Simulation summary

rutile TiO2 (P42/mnm) | LDA+U | atomic volume 10.4 Å3/atom; vs measured: volume = 10.40 Å³/atom (diffraction)